Calculated properties

| compound | symmetry | theory | result | experiment |
|---|---|---|---|---|
| hexagonal Hg2CdF6 | #189 | r²SCAN+rVV10 | density 9.47 g/cm^3; energy relative to the most stable decomposition products -4 meV atom⁻¹; cohesion energy 2.85 eV atom⁻¹ | - |
| cubic Hg | #227 | DFT-PBE | cell volume per atom 33.4 A^3/atom | Hg (P21/c): volume 45.13 Å³/atom (diffraction) |
| NaPdF6 | R-3 | DFT-r2SCAN | F2 release energy 0.28 eV per molecule; first-step weight loss due to F2 release 7.8 % | - |
| monoclinic FeHPO4 | #4 | r²SCAN+U | cell volume per atom 10.2 A^3/atom | - |